formula; symmetry; method; remark; result; experimental value
Na₂SO₃; P-3; vdW-DF2; -; "lattice constant a 5.536 Å; lattice constant c 6.179 Å"; a = 5.451, c = 6.152 Å (hexagonal)
Fe2Mo3O8; P63mc; PBEsol; -; formation energy -1.70 eV per atom; -
Tl₂CeP₂S₇; P2₁/c; vdW-DF2; in its own antiferromagnetic order; net magnetic moment 0.00 μB per atom; -
olivine-type Mg₂GeSe₄; -; PBEsol; -; formation energy -0.83 eV per atom; -
cubic VN; -; revPBE; in its own antiferromagnetic order; net magnetic moment 0.00 μB per atom; -
rutile SnO₂; P4₂/mnm; rev-vdW-DF2; -; "isotropic shear modulus 86.1 GPa; isotropic Young's modulus 223 GPa; isotropic Poisson's ratio 0.296; elastic constant C11 221 GPa; elastic constant C12 156 GPa; elastic constant C13 134 GPa"; shear modulus = 101.8 GPa (cassiterite (rutile structure), 298 K, isotropic average), Young's modulus = 233 GPa, Poisson's ratio = 0.291 (polycrystal, 293 K), C11 = 261.7 GPa (cassiterite (rutile structure), 298 K), C12 = 177.2 GPa (single crystal), C13 = 155.5 GPa (single crystal)
B2 IrAl; Pm-3m; PET-OMATPES (a learned potential that was trained on r2SCAN), at its own relaxed structure and not DFT's; -; formation energy -1.06 eV per atom; formation enthalpy = -185.5 kJ/mol (powder, direct synthesis calorimetry)
YAl2; Fd-3m; MACE-MPA-0 (a learned potential that was trained on PBE), at its own relaxed structure and not DFT's; -; formation energy -0.53 eV per atom; formation enthalpy = -160.4 kJ/mol (Calvet calorimetry)